First-principles data

monoclinic Mo2W3Al (space group Cm) by EAM (force field) → volume 16.1 Å³/atom
hexagonal Y6NiSi2 (space group P-62m) by OFR2 → volume 24.1 Å³/atom
monoclinic ordered Ag2Si0.5Ge0.5S3 (space group P2_1) by HSE06 hybrid DFT → volume 22.4 Å³/atom
BiF3 (space group Cmcm) by r2SCAN meta-GGA → volume 13.6 Å³/atom [measured: BiF3 (Fm-3m): volume = 12.09 Å³/atom (295 K, diffraction)]
orthorhombic InGaTe3 (space group Cmc2_1) by r²SCAN+D3(BJ) → volume 32.2 Å³/atom
monoclinic Cd2Zn4STe4Se (space group Cm) by r2SCAN meta-GGA → volume 28.0 Å³/atom
HfSn2S3Se3 (space group R3) by PET-MAD-S 1.6+D3(BJ) (machine-learned potential) → volume 24.3 Å³/atom
Ba2Se3 (space group P-1) by HSE06 hybrid DFT → volume 34.1 Å³/atom
YCu4P2 (space group P42/mnm) by PET-OMat-S (machine-learned potential) → volume 14.2 Å³/atom
monoclinic ordered Zr2N2Te0.5Se0.5 (space group C2/m) by GGA-PBEsol → volume 15.6 Å³/atom
rhombohedral Cu3Si2 (space group R-3m) by r²SCAN+D4 → volume 12.0 Å³/atom
rhombohedral ordered GeS0.2Se0.6Te0.2 (space group R3m) by PET-OMat-S (machine-learned potential) → volume 24.2 Å³/atom